Calculated properties

compound	space group	measured	functional	cell volume per atom [Å³ per atom]
Ni2Ac2O5	P4/mmm	-	r2SCAN+U	13.5
MoMn2Cl7	C2	-	r2SCAN+rVV10	23.1
OsHfGe	Pnma	-	DFT (r2SCAN)	16.5
chalcostibite CuSbS2	-	volume 20.70 Å³/atom (diffraction)	hybrid DFT (HSE06)	21.1
Li3SbO4	C2/c	Li3SbO4 (P2/c): volume 9.49 Å³/atom (293 K, diffraction)	DFT (r2SCAN)	9.4
Cs5V3F11	C2/m	-	r2SCAN+U	19.9
Mn9O8F2	P2	-	r2SCAN+U	14.3
GaPtLaSi2	I4mm	-	DFT (r2SCAN)	19.0
TaCrLaSrO6	P21	-	DFT (r2SCAN)	13.2
Pd2Mn	Pnma	-	DFT (r2SCAN)	14.8
Lu4Ni3O9	C2/m	-	DFT (r2SCAN)	11.4
Os7U4Ge6	Im-3m	-	DFT-PBE	17.1
Sr(OH)2·H2O	Imm2	-	r2SCAN+rVV10	9.0
W2Sr2Rb2O9	P-3m1	-	r2SCANh	14.6
YLiAs	P4/nmm	-	DFT-PBE	19.8
KCrS2O8	P-3	-	r2SCAN+U	13.2
LiBO2	Pmc21	LiBO2 (P21/c): volume 9.26 Å³/atom (diffraction)	r2SCAN+rVV10	7.1
Lu2ZrO8Se	I-42m	-	DFT (r2SCAN)	11.8
MoTi	Imma	-	DFT (r2SCAN)	16.0
CuK4F5	R-3m	-	r2SCAN+rVV10	18.8
IrCs4O4	C2/m	-	r2SCAN+rVV10	23.9
Li4Fe3O7	C2/m	-	r2SCAN+U	8.7
VBO4	I-4	-	r2SCAN+rVV10	13.3
ZnIr2CeSi	P4/nmm	-	DFT-PBE	17.7
RbLiLu2O4	R3m	-	r2SCANh	14.3
BeCu2O3	Cmc21	-	DFT (r2SCAN)	9.5
OsMnYO6	P312	-	r2SCAN+U	11.9
PdMnK2I6	P21/c	-	r2SCAN+rVV10	35.7
LaTlSe2	R-3m	-	DFT-PBE	32.8
Bi2O2Se	C2/m	Bi2O2Se (I4/mmm): volume 18.49 Å³/atom (diffraction)	r2SCAN+rVV10	20.1
TiTa3Ir4	P4/mmm	-	DFT-PBE	15.9
YZrAs4	P21/m	-	DFT (r2SCAN)	20.5